## CaF₆Mg₂ (space group No. 62)
r2SCAN results
theoretical bandgap: 8.25 eV

## CdCsSbSe₃ (space group No. 14)
HSE06 results
theoretical bandgap: 2.33 eV

## CsLaO₄Ti (space group No. 62)
DD-r2SCANH with spin-orbit coupling results
theoretical bandgap: 7.12 eV

## As₂Pd₃Se₂ (space group No. 164)
r2SCAN results
theoretical bandgap: 0.00 eV

## AlLi₃O₄Sr (space group No. 1)
HSE06 results
theoretical bandgap: 5.85 eV

## FH₂KMg (space group No. 123)
HSE06 results
theoretical bandgap: 4.33 eV

## FLuSe (space group No. 59)
r2SCAN+rVV10 results
theoretical bandgap: 2.27 eV

## Cd₂F₆Hg (space group No. 71)
r2SCAN+rVV10 results
theoretical bandgap: 2.56 eV

## Cs₂F₆RbY (space group No. 225)
HSE06 results
theoretical bandgap: 8.42 eV

## Ba2ZnAs2 (space group Ibam)
HSE06 results
theoretical bandgap: 1.17 eV

## GaZr (space group No. 141)
r2SCAN results
theoretical bandgap: 0.00 eV

## GaGeLiO₄ (space group No. 91)
HSE06 results
theoretical bandgap: 4.81 eV

## Cs₂O₃Sn₂ (space group No. 119)
HSE06 results
theoretical bandgap: 2.21 eV

## O₈P₂Zn₃ (space group No. 2)
PBEsol results
theoretical bandgap: 3.26 eV

## Ba₂O₆Sr (space group No. 71)
HSE06 results
theoretical bandgap: 3.98 eV

## BCaLuO₄ (space group No. 62)
HSE06 results
theoretical bandgap: 6.14 eV

## cuprostibite (Cu₂Sb)
r2SCAN results
theoretical bandgap: 0.00 eV
measured: band gap = 0 eV (a metal, no gap)

## Na2MgCl4 (space group Pbam)
r2SCAN results
theoretical bandgap: 5.79 eV

## YOBr (space group P4/nmm)
r2SCAN results
theoretical bandgap: 5.09 eV

## GeO₄Ti (space group No. 30)
HSE06 results
theoretical bandgap: 4.17 eV

## CdO₄S (space group No. 121)
r2SCAN results
theoretical bandgap: 3.56 eV

## I₆Li₃Y (space group No. 157)
r2SCAN+rVV10 results
theoretical bandgap: 3.47 eV

## Al₂S₄Sr (space group No. 66)
HSE06 results
theoretical bandgap: 5.00 eV

## monoclinic LaNbO₄
HSE06 results
theoretical bandgap: 5.36 eV
measured: band gap = 4.35 eV (monoclinic fergusonite, powder, UV-vis diffuse reflectance)